## LaSiGeTaO₈ [I4̄m2, #119]
HSE06@PBE results
computed bandgap energy: 4.98 eV

## ZrTi2N3 [Immm], (001) surface, 13.8 Å film
r2SCAN results
computed bandgap energy: 0.00 eV

## cadmium hafnate(112̄0) surface [R3c, #161], thickness t = 5.5 Å
r²SCANh results
computed bandgap energy: 3.38 eV

## rutile-type silica
HSE06@PBE results
computed bandgap energy: 7.16 eV
measured: optical gap 8.75 eV (single crystal, 290 K, optical absorption threshold)

## M'-YTaO4 [P2/c]
PBE0@PBE results
computed bandgap energy: 6.65 eV
measured: optical gap 5.1 eV (at an unstated temperature, from absorption and luminescence, on a powder)

## Ti₂HfCN₂(010) surface [Imm2, #44], thickness t = 4.3 Å
PBE results
computed bandgap energy: 0.00 eV

## alpha-nickel(II) sulfide [P6₃/mmc, #194]
r2SCAN results
computed bandgap energy: 0.00 eV
measured: band gap 0.15 eV (hexagonal NiAs-type, low-temperature phase, single crystal, optical reflectivity)

## Ba₂CaF₆(112̄0) surface [P3̄m1, #164], thickness t = 4.2 Å
PBEsol results
computed bandgap energy: 5.86 eV

## Pb₂MgSeTe₂(110) surface [I4mm, #107], thickness t = 12.6 Å
HSE06@PBE results
computed bandgap energy: 0.99 eV

## SbBr3 [C2/m], sheet, 2 layers
r2SCAN results
computed bandgap energy: 2.65 eV

## zirconium titanate [I4̄m2, #119]
PBE results
computed bandgap energy: 2.34 eV
measured: ZrTiO4 (alloy, Pbcn): band gap 3.65 eV (diffuse reflectance at room temperature)

## InGa2P3 [Imm2], (010) surface, 11.8 Å film
WC results
computed bandgap energy: 0.83 eV

## AlBN2 [R3m], (11-20) surface, 7.1 Å film
PBEsol results
computed bandgap energy: 1.97 eV

## AlNbN₂Br₂ [Pm, #6]
RPBE results
computed bandgap energy: 1.09 eV

## Ba2CaMoO6 [Fm-3m]
PBEsol results
computed bandgap energy: 2.08 eV

## MgSnAs₂, (112̄0) thin film, approximately 9 Å thick, indexed in the ordered unit cell, with Bi on the outermost As sites
HSE06 results
computed bandgap energy: 0.80 eV

## tungsten digermanide(100) surface [I4/mmm, #139], thickness t = 6.6 Å
r²SCAN+rVV10 results
computed bandgap energy: 0.00 eV

## NaLiNb₂O₆ [R3, #146]
GW (G₀W₀@PBE) results
computed bandgap energy: 4.62 eV

## BVS₄ [I4̄, #82]
PBEsol results
computed bandgap energy: 0.52 eV

## W₂Se₃Te [C2/m, #12]
PBE results
computed bandgap energy: 0.73 eV

## Cd₄Te₃Se [P4̄3m, #215]
HSE06@PBE results
computed bandgap energy: 1.32 eV

## ScAuGe(112̄0) surface [P6₃mc, #186], thickness t = 6.5 Å
r²SCAN+SOC results
computed bandgap energy: 0.00 eV

## SnSiC2 [R3m], (11-20) surface, 5.0 Å film
HSE06@PBE results
computed bandgap energy: 0.79 eV

## CuSnO₂ [P4mm, #99], atomically thin sheet, 2-layer slab
PBE+U results
computed bandgap energy: 0.00 eV

## CdHgZnTe3 [Cm], (010) surface, 6.9 Å film
HSE06@PBE results
computed bandgap energy: 1.90 eV

## 3C-silicon carbide(110) surface, slab thickness 7.7 Å, H-passivated
r2SCAN results
computed bandgap energy: 2.45 eV
measured: bulk SiC (β (cubic, 3C), F-43m): band gap 2.3 eV

## MgZnO2 [R-3m], (10-10) surface, 4.4 Å film
HSE06@PBE results
computed bandgap energy: 2.53 eV
measured: MgZnO2 (alloy, P63mc): band gap 4.5 eV (film)

## orthorhombic GeS [Pnma], sheet, 1 layer
HSE06@PBE results
computed bandgap energy: 2.29 eV
measured: GeS (Pnma): band gap 1.6 eV (nanostructure, 60 layers, absorption edge)

## Ca₃BN₃(110) surface [P4/mmm, #123], thickness t = 10.0 Å
HSE06@PBE results
computed bandgap energy: 1.73 eV

## Mg₂GeSiN₄ [P2₁, #4]
HSE06@PBE results
computed bandgap energy: 4.66 eV

## CaAg₄Bi₂(101̄0) surface [R3̄m, #166], thickness t = 7.0 Å
PBE results
computed bandgap energy: 0.00 eV

## B1 sodium chloride(110) surface, thickness t = 12.1 Å
PBE results
computed bandgap energy: 4.31 eV
measured: bulk NaCl (NaCl structure, Fm-3m): band gap 8.5 eV (approximate value)